DFT results

[r2SCAN] tetragonal SrNbNO2 in I4cm, #108: mean κ_lat (T = 300 K) = 5.372 W m⁻¹ K⁻¹, κph(300 K) perpendicular to the c axis = 5.539 W m⁻¹ K⁻¹, average lattice thermal conductivity of the isotopically pure crystal at room temperature = 5.379 W m⁻¹ K⁻¹
[PET-MAD-S 1.6 (machine-learned potential)] zinc-blende BN, +1.2% strain applied along the [001] axis: mean κ_lat (T = 300 K) = 828.9 W m⁻¹ K⁻¹, κph(300 K) perpendicular to the c axis = 820.6 W m⁻¹ K⁻¹, κph ∥ c at room temperature = 845.4 W m⁻¹ K⁻¹, average lattice thermal conductivity of the isotopically pure crystal at room temperature = 1660 W m⁻¹ K⁻¹; vs measured: unstrained BN (cubic, F-43m): thermal conductivity 6 W/(cm K) (polycrystal); unstrained BN (zinc blende, F-43m): thermal conductivity 7.4 W/(cm K) (300 K, highest experimentally achieved); unstrained BN (zincblende, F-43m): thermal conductivity 7.4 W/(cm K)
[r2SCAN+D3(BJ)] beta-GaS in P63/mmc, +0.75% uniaxial strain along [0001]: mean κ_lat (T = 300 K) = 27.08 W m⁻¹ K⁻¹, κph(300 K) perpendicular to the c axis = 39.85 W m⁻¹ K⁻¹, κph ∥ c at room temperature = 1.550 W m⁻¹ K⁻¹, average lattice thermal conductivity of the isotopically pure crystal at room temperature = 29.27 W m⁻¹ K⁻¹; vs measured: unstrained GaS (P63/mmc): thermal conductivity 10 W/(m K) (single crystal, in the basal plane, 295 K, steady-state heat flow)
[PBEsol] trigonal GeSi3 in P3m1, #156, 4 GPa (remark: doubtful: two programs disagree under PBEsol): mean κ_lat (T = 300 K) = 61.44 W m⁻¹ K⁻¹, κph ∥ c at room temperature = 45.57 W m⁻¹ K⁻¹, average lattice thermal conductivity of the isotopically pure crystal at room temperature = 68.68 W m⁻¹ K⁻¹; vs measured: Si0.75Ge0.25 (alloy, amorphous): thermal conductivity 0.76 W/(m K) (298 K, sputtered film, out-of-plane)